Cd<sub>4</sub>Te<sub>5</sub>Zn (I-4); DD-RSH-CAM with spin-orbit coupling; theoretical energy band gap 1.80 eV [observed: Cd0.8Zn0.2Te (alloy, F-43m): optical gap 1.57 eV (300 K, transmission cut-on energy, optical transmission)]
Tl4V2O7 (P-3m1); an optimally tuned hybrid with spin-orbit coupling; theoretical energy band gap 3.81 eV
CaO<sub>6</sub>V<sub>4</sub> (P2<sub>1</sub>/m); r2SCAN+U; bulk modulus B 175 GPa
Pt40Cu14Zn2Si8C (Cm), no spin; r²SCAN; theoretical density 16.48 g cm⁻³; cohesive energy 5.42 eV per atom; total density of states (TDOS) at E<sub>F</sub> 0.443 per eV per atom
NaCu3O2 (Ibam); r2SCANh; volume per atom 12.7 Å3/atom
CaGa<sub>3</sub>LaOS<sub>6</sub> (P2<sub>1</sub>), (011) face; r²SCAN; surface energy γ 0.68 J m-2
CrVO4-type O<sub>4</sub>PTl; HSE; theoretical E<sub>g</sub> (direct) 2.98 eV
OSeZr (P2<sub>1</sub>3); r2SCANh; theoretical energy band gap 2.98 eV
NTi<sub>3</sub>Zn<sub>2</sub> (P4<sub>1</sub>32), (221) face; r²SCAN; r²SCAN adsorption energy E<sub>ads</sub> of molecularly adsorbed H<sub>2</sub> -0.36 eV
Chevrel-phase Mo<sub>6</sub>S<sub>8</sub>Sn; r²SCAN; volume per atom 18.9 Å3/atom [observed: volume 18.43 Å³/atom (diffraction)]
AsGaInP (R3m); the study of doping limits (r2SCAN+rVV10, against HSE06's band edges); E<sub>C</sub> − E<sub>F</sub> at the n-type doping limit -0.64 eV; p-type doping limit above the VBM -0.75 eV; lower of the n-type and p-type doping limits -0.75 eV
spinel Co<sub>2</sub>GeO<sub>4</sub>; r2SCAN+U; net magnetic moment μ 0.00 μB/atom
CuLuO<sub>2</sub> (R-3m); r²SCAN; enthalpy of formation -2.57 eV per atom
orthorhombic UFeAl2 (Cmcm, orthorhombic); r²SCAN; mean energy for a set of vacant lattice sites 1.52 eV
CaWN3 (C2/m); a fit to the RPA's screening (on r2SCAN's bands); range-separation parameter 1.32 Å⁻¹
CuGeHf (Pnma), (210) face; r²SCAN (remark: on (210), C next to Hf, H to Cu and Hf); final-state energy for CH<sub>4</sub> dissociation onto adjacent sites (r2SCAN) -0.35 eV